Simulation summary

## orthorhombic Ge2NBr (No. 31)
HSE06@PBE results
theoretical E_g^dir: 1.533 eV

## rorisite (CaFCl) (No. 129), at the lattice parameters of SrFCl
LDA results
theoretical E_g^dir: 5.468 eV

## HfSSe, nanosheet
r2SCAN results
theoretical E_g^dir: 1.128 eV

## trigonal InGaN2 (No. 156), pressurized to 6 GPa
HSE06@PBE results
theoretical E_g^dir: 1.377 eV
experiment: In0.5Ga0.5N (alloy, wurtzite, P63mc): band gap = 1.75 eV (film, 295 K, optical absorption)

## zinc-blende CdTe
GW (G₀W₀@PBE) results
theoretical E_g^dir: 1.153 eV
experiment: band gap = 1.45 eV (cubic)

## trigonal Pd3P2S8 (No. 164)
PBE+D3(BJ) results
theoretical E_g^dir: 1.564 eV

## InSbSTe2, sheet
LDA results
remark: doubtful: the gap is so narrow that the bands may be crossed or inverted
theoretical E_g^dir: 0.773 eV

## 2H-SiGe, uniaxial strain ∥ [11-20]: +2.4%, transverse dimensions constant
GFN1-xTB (tight binding) results
theoretical E_g^dir: 0.773 eV